{"compound": "Mg2ZrTaN4", "space_group": "P2/m", "method": "HSEsol+SOC", "electronic density of states near the Fermi level (within about 0.4 eV) [states/eV per atom]": 0.171}
{"compound": "NbPdTaTe6", "space_group": "Cm", "method": "r²SCAN+rVV10", "formation energy per atom [eV atom⁻¹]": -0.43}
{"compound": "CO2", "space_group": "R-3c", "system": "under 1 GPa", "method": "r²SCAN+rVV10", "remark": "doubtful", "harmonic mean of the directional hole effective masses [m_0]": 4.010}
{"compound": "Cl6CsMnY", "space_group": "P-31m", "method": "DFT (LDA)", "remark": "doubtful: it includes the strain energy of another functional's geometry", "energy relative to the P312 ordering [meV atom⁻¹]": 68.33}
{"compound": "SrO", "space_group": "Pm-3m", "method": "PET-OMat-S (machine-learned potential)", "volume [Å^3/atom]": 15.5, "experiment": "SrO (Fm-3m): volume 17.19 Å³/atom (298 K, diffraction)"}
{"compound": "Hf2NbS8Sn", "space_group": "P2/m", "method": "HSE06+D3(BJ)", "formation energy per atom [eV atom⁻¹]": -1.34}
{"compound": "Ta5W2", "space_group": "C2/m", "method": "r²SCAN+rVV10", "volume [Å^3/atom]": 17.2}
{"compound": "Sb", "space_group": "C2/m", "method": "HSE06+D3(BJ)", "calculated VBM–CBM gap [eV]": 0.00, "experiment": "Sb (amorphous): band gap 0.1 eV"}
{"compound": "tetragonal CaO3Ti", "system": "uniaxially strained by +1.5% along [110]", "method": "r²SCAN+D3(BJ)", "calculated minimum direct energy gap [eV]": 2.732, "experiment": "unstrained CaO3Ti (orthorhombic perovskite, Pnma): smallest direct gap 3.5 eV (Gamma-Gamma, approximate)"}
{"compound": "2H-NbS2", "system": "uniaxial [1-100] strain of +1.5%, laterally clamped", "method": "r²SCAN+D3(BJ)", "electronic density of states near the Fermi level (within about 0.2 eV) [states/eV per atom]": 0.911, "strain energy [meV atom⁻¹]": 2.261, "uniaxial stress (tension positive) [GPa]": 2.735}
{"compound": "Ag3As2Rb3", "space_group": "R-3m", "system": "at the lattice parameters of K3Ag3As2", "method": "DFT (r2SCAN)", "mean nearest-neighbour distance [Å]": 2.897, "average distance from the Rb site to the atoms in its nearest-neighbour shell [Å]": 3.711}
{"compound": "Cr2Nb6Sn", "space_group": "Imm2", "system": "(001)-plane biaxial strain: +3%", "method": "DFT (r2SCAN)", "electronic density of states near the Fermi level (within about 0.2 eV) [states/eV per atom]": 1.031, "strain energy [meV atom⁻¹]": 23.79, "average of the two in-plane principal stresses (tension taken as positive) [GPa]": 7.495}
{"compound": "InAl4P2As3", "space_group": "Imm2", "method": "OFR2", "calculated VBM–CBM gap [eV]": 1.14}
{"compound": "Cd4Ga6O12S", "space_group": "I-43m", "method": "DFT (r2SCAN)", "harmonic mean of the directional hole effective masses [m_0]": 0.835, "median photon energy hν for optical transitions [eV]": 8.388}
{"compound": "AlCsF6Hg", "space_group": "P312", "method": "PET-MAD-S 1.6 (machine-learned potential)", "C44 [GPa]": 13.43, "VRH Poisson's ratio": 0.362, "polycrystalline longitudinal sound velocity [km/s]": 3.243, "polycrystalline transverse sound velocity [km/s]": 1.506, "Debye temperature from elastic wave velocities [K]": 188.8}
{"compound": "BiAsTe3", "space_group": "R3m", "method": "r²SCAN+D3(BJ)", "formation energy per atom [eV atom⁻¹]": -0.10}
{"compound": "FeS4V4", "space_group": "I4/m", "method": "mBEEF", "remark": "doubtful: it includes the strain energy of another functional's geometry", "formation energy per atom [eV atom⁻¹]": -0.84}
{"compound": "Ca2O4Si", "space_group": "P2_1/m", "method": "DFT (PBEsol)", "volume [Å^3/atom]": 12.9, "experiment": "Ca2O4Si (P21/c): volume 12.33 Å³/atom (diffraction)"}
{"compound": "BiCl6Li2Rb", "space_group": "R-3", "method": "DD-RSH-CAM", "calculated VBM–CBM gap [eV]": 6.34}
{"compound": "CdHg2Te3", "space_group": "F222", "method": "hybrid DFT (HSE06)", "electronic density of states near the Fermi level (within about 0.2 eV) [states/eV per atom]": 0.348}
{"compound": "Ag2S3SeSnSr", "space_group": "P1", "method": "optPBE-vdW", "volume [Å^3/atom]": 25.6}
{"compound": "Cd3SSe5Zn3", "space_group": "P3m1", "method": "vdW-DF-cx", "m_e* [m_0]": 0.08}
{"compound": "NSc6", "space_group": "P-31m", "method": "DFT (PBEsol)", "volume [Å^3/atom]": 20.6}
{"compound": "cinnabar CdTe", "space_group": "P3_121", "method": "WC", "median photon energy hν for optical transitions [eV]": 3.176}